| crystal | space group | case | method | remark | top zone-centre optical mode [cm^-1] | expt. |
|---|---|---|---|---|---|---|
| Sc7InN8 | R-3m | - | PET-OMat-S (machine-learned potential) | without LO-TO splitting | 632 | - |
| CuO | P4<sub>2</sub>/mmc, no. 131 | on the lattice of AgO | DFT-PBE | without LO-TO splitting | 322 | unstrained CuO (monoclinic (tenorite), C2/c): highest zone-centre phonon 625 cm⁻¹ (powder, 300 K, Raman spectroscopy) |
| ScY<sub>2</sub>LaO<sub>6</sub> | P3m1, no. 156 | - | MACE-MPA-0 (machine-learned potential) | without LO-TO splitting | 594 | - |
| SnGe | F-43m | - | optB86b-vdW | without LO-TO splitting | 223 | - |
| NaLuO2 | R-3m | - | PET-MAD-S 1.6+D3(BJ) (machine-learned potential) | without LO-TO splitting | 486 | - |
| Ga2PAs | P-4m2 | +2.25% shear strain between [110] and [001] | DFT-PBE | without LO-TO splitting | 348 | - |
| CuNaS | P4/nmm, no. 129 | +2% biaxial strain in the (001) plane | DFT (LDA) | without LO-TO splitting | 280 | - |
| TiO<sub>2</sub> | P3<sub>2</sub>21, no. 154 | - | rigid-ion Morse (force field) | without LO-TO splitting | 952 | TiO2 (P42/mnm): highest zone-centre phonon 828 cm⁻¹ (300 K, polarised Raman) |
| SnHgCo<sub>6</sub> | R-3m, no. 166 | - | SevenNet-l3i5 (machine-learned potential) | without LO-TO splitting | 244 | - |
| MoSSe | P-6m2 | -0.8% uniaxial strain along [1-100] | DFT (LDA) | without LO-TO splitting | 465 | MoSSe (Janus 2H-type monolayer, P3m1): highest zone-centre phonon 441 cm⁻¹ (monolayer, 298 K, Raman) |
| ordered ZnS<sub>0.5</sub>Te<sub>0.5</sub> | R3m, no. 160 | - | Stillinger-Weber (force field) | without LO-TO splitting | 419 | - |
| Cr2CO | R-3m | - | PET-OMat-S (machine-learned potential) | not the ground state; without LO-TO splitting | 539 | - |
| B2 AuY | - | - | DFT-r2SCAN | without LO-TO splitting | 100 | - |
| GeSnSTe | P4/mmm | - | PET-OMat-S (machine-learned potential) | without LO-TO splitting | 110 | - |
| Ca4SeTe3 | P-4m2 | - | DFT-PBEsol | without LO-TO splitting | 232 | - |
| indium gallium aluminum nitride In₂GaAlN₄ | Cm, monoclinic | - | DFT-PBEsol | without LO-TO splitting | 685 | - |
| WMoSe6 | Amm2 | - | DFT-PBEsol | without LO-TO splitting | 292 | - |
| CsO | Immm, no. 71 | at 2 GPa | DFT-PBE | without LO-TO splitting | 806 | CsO (Immm) at ambient pressure: highest zone-centre phonon 742.5 cm⁻¹ (powder, Raman) |
| Th<sub>2</sub>SbN<sub>2</sub> | I4/mmm, no. 139 | -3% biaxial strain in the (001) plane, other dimensions held | DFT-PBEsol | without LO-TO splitting | 599 | - |
| IrSi | Pm-3m, no. 221 | at 1.5 GPa | DFT-PBE | without LO-TO splitting | 182 | - |
| Bi<sub>2</sub>Na | Fd-3m, no. 227 | - | PET-OMat-S (machine-learned potential) | without LO-TO splitting | 82 | - |
| Ge<sub>5</sub>Si | P3m1, no. 156 | +2% biaxial strain in the (0001) plane, other dimensions held | PET-MAD-S 1.6 (machine-learned potential) | without LO-TO splitting | 378 | - |
| wurtzite GaAs | - | - | DFT-r2SCAN | without LO-TO splitting | 271 | GaAs (P63mc): highest zone-centre phonon 267 cm⁻¹ (nanostructure, Raman scattering at room temperature) |
| Cd<sub>3</sub>CSe | Pmmm, no. 47 | - | DFT (LDA) | without LO-TO splitting | 727 | - |